niobium(II) oxide [Pm-3m] by LDA -> lowest Γ-point phonon frequency excluding acoustic modes (imaginary reported as negative) 172.5 cm-1
Ca2MoInN [P4/mmm] by PET-OMat-S (machine-learned potential) -> atomic volume 20.3 A^3/atom
Sr2SiGeO6 [P21] by MACE-MPA-0 (machine-learned potential) -> lowest Γ-point phonon frequency excluding acoustic modes (imaginary reported as negative) 48.15 cm-1
HgGaAlS3Se [P1] by PBEsol+D3(BJ) -> atomic volume 21.8 A^3/atom
CuAlF6 [R-3] by PBEsol+D3(BJ) -> maximum spin magnetic moment on a single atom 1.132 Bohr magnetons
SrP2O6 [P-31m] by r2SCAN+D4 -> average electron effective mass 0.54 mₑ
VTa2NbC4 [P4/mmm] by mBEEF -> atomic volume 10.5 A^3/atom
Nb2Ta2GeSi [P4mm] by BEEF-vdW -> lowest Γ-point phonon frequency excluding acoustic modes (imaginary reported as negative) 96.33 cm-1
chalcopyrite copper indium selenide, at 2 GPa by r2SCANh -> calculated bandgap 0.71 eV; vs expt.: CuInSe2 (chalcopyrite, I-42d) at ambient pressure: band gap 1.0 eV (direct)
ordered Cs0.75Rb0.25Br2 [Cm] by PBEsol -> average ε∞ 3.790, orientationally averaged refractive index in the long-wavelength limit 1.947
LuZnAl [Imma] by PBEsol -> isotropic aggregate VS 2.639 km/s, Debye temperature from elastic constants 331.5 K
Ag3PSe4 [Pmn21] by HSEsol -> calculated minimum direct band gap 1.462 eV
W2AgRh [Pmm2] by mBEEF -> formation enthalpy 0.32 eV per atom
Cd4HgSSe4 [R3m] by HSE06 (remark: without LO-TO splitting) -> highest optical phonon frequency at Γ 274 cm-1
Rb4K4SeS3 [Pm] by MACE-MPA-0 (machine-learned potential) -> formation enthalpy -1.04 eV per atom
TlHGeF6 [P1], in the TlHSnF6 lattice by HSE06 -> calculated bandgap 6.41 eV
Ba2GeSe4 [P21/m] by PBEsol -> calculated bandgap 1.27 eV
HfZrIn [I4mm] by PBEsol -> K0 102 GPa
sulfurous anhydride [Aea2] by LDA -> atomic volume 15.1 A^3/atom; vs expt.: volume 18.45 Å³/atom (143 K, diffraction)
YZn2Al2 [I4/mmm] by LDA -> K0 95 GPa
Sn3Ge2 [R3m] by r2SCAN -> formation enthalpy 0.05 eV per atom
La4Pd2Zn2BC [I4/mmm] by PBEsol (remark: without LO-TO splitting) -> highest optical phonon frequency at Γ 803 cm-1
Li2Ga2S3Se [C2] by r2SCAN+D3(BJ)-ATM -> average electron effective mass 0.35 mₑ
C49 zirconium disilicide, +3% uniaxial deformation along [100], cell otherwise fixed by r2SCAN -> lowest Γ-point phonon frequency excluding acoustic modes (imaginary reported as negative) 141.8 cm-1
Fr2PI4Br [I4mm] by HSE06 -> calculated bandgap 2.73 eV
MgZnPb2Br8 [C2/m], uniaxial [010] strain of -1.5% by rVV10 (remark: without LO-TO splitting) -> highest optical phonon frequency at Γ 215 cm-1
La2SeF2Cl2 [R-3m], uniaxial [1-100] strain of -1.2% by DD-r2SCANH+SOC -> calculated bandgap 4.51 eV
cubic Pb2ScNbO6 [Fm-3m] by r2SCAN+rVV10+SOC -> atomic volume 13.3 A^3/atom
PNO [Cc], under biaxial strain of +2% in the (001) plane by vdW-DF3-opt2 -> strain energy 2.067 meV atom⁻¹, mean in-plane stress (negative in compression) 1.439 GPa
MgCdHg2Se4 [I-42m], +1.6% uniaxial strain along [100], other dimensions held by GW (G0W0 from r2SCAN) -> calculated bandgap 1.03 eV
Ca2PtAu [Fm-3m] by PET-OMAD-S (machine-learned potential) -> aggregate compressional wave velocity VP 3.300 km/s, isotropic aggregate VS 1.696 km/s, Debye temperature from elastic constants 203.6 K
Cu2HgSiSeTe3 [Cm], uniaxial [100] strain of -2.4% by PET-OMAD-S (machine-learned potential) -> strain energy 2.326 meV atom⁻¹, uniaxial stress (tension positive) -1.209 GPa